Calculated properties

NbO₈Sc₂Ta in No. 71 by DFT (PBE) → formation energy per atom -3.11 eV atom⁻¹
RhNiAl2 in P4/mmm by PET-OMat-S (machine-learned potential) (remark: without LO-TO splitting) → maximum zone-center phonon frequency (no LO-TO splitting) 349 cm-1
boron antimonide, atomically thin sheet, +1.2% biaxial strain in its plane by hybrid DFT (HSE06) → ionization potential (IP) 4.79 eV
CdO₆Sn₅ in No. 25, -0.5% biaxial strain in the (001) plane by PBE+D3(BJ) → atomic volume 17.0 Å³ per atom
Ge₃Ni₄Pd₄Si₅ in No. 6 by DFT (PBEsol) → N(E) within ~0.4 eV of E_F 0.284 states/eV per atom
cubic antiperovskite CMn₃Zn, spins ferromagnetic by DFT (PBE) → atomic volume 11.6 Å³ per atom
SnSSe, sheet by MS2 (remark: doubtful) → ionization potential (IP) 6.61 eV
B32 sodium thallide, +1% biaxial strain in the (110) plane by DFT (PBE) → crystal density 6.559 g/cm3, nearest-neighbor distance averaged over all atoms 3.324 angstrom, minimum first-shell distance around Tl 3.322 angstrom, d_max from Tl to its first coordination shell 3.365 angstrom, out-of-plane strain normal to (110) -0.629 %
trigonal cesium antimony chloride in No. 150, -1.5% biaxial strain in the (11-20) plane by PBE0@PBE → calculated VBM–CBM gap 3.72 eV; vs measured: unstrained Cs3Sb2Cl9 (P321): optical gap = 2.96 eV (powder, diffuse reflectance)
AlAs₃Ga₂ in No. 44 by DFT (PBEsol) → calculated VBM–CBM gap 0.86 eV
wurtzite gallium nitride in No. 186, +2% biaxial strain in the (0001) plane by PET-OMAD-S (machine-learned potential) → total energy per atom referenced to zero strain 11.19 meV/atom, mean in-plane stress (negative in compression) 7.544 GPa
As₂AuK₅ in No. 194, +0.8% biaxial strain in the (10-10) plane by DFT (PBEsol) (remark: doubtful) → m_h* (harmonic average over directions) 2.343 m0
GeSi₅ in No. 44, at 4 GPa by Tersoff (force field) → atomic volume 19.7 Å³ per atom
sinoite (disilicon dinitride oxide), +3% biaxial strain in the (010) plane by DFT (PBE) → conduction-band effective mass 0.44 m0
CoPdSi₂ in No. 4 by optB86b-vdW → DOS at E_F 0.440 states/eV per atom
GeSi3O8 in Pmm2 by revPBE (remark: doubtful: it includes the strain energy of another functional's geometry) → energy relative to the ordered Immm structure 4.220 meV/atom